Simulation summary

According to r2SCAN+D4, orthorhombic ClCuHgS (Pmma) has a volume per atom of 22.3 Å³ per atom. Experimentally, ClCuHgS (Pbam) has a volume of 22.36 Å³/atom (diffraction).